Compound & Symmetry & Functional & Average volume per atom [Å^3/atom] & experiment \\
\hline
Ti$_{2}$Nb$_{2}$MoNi & P4mm & HSE06 & 16 & - \\
K$_{2}$CuNbSe$_{4}$ & Fddd & PBEsol & 28 & - \\
BaTiO$_{3}$ & C2/c & MACE-MPA-0 (machine-learned potential) & 19 & BaTiO3 (R3m): volume = 12.84 Å³/atom (diffraction) \\
SrSnF$_{6}$ & R$\bar{3}$m & HSE06 & 14 & - \\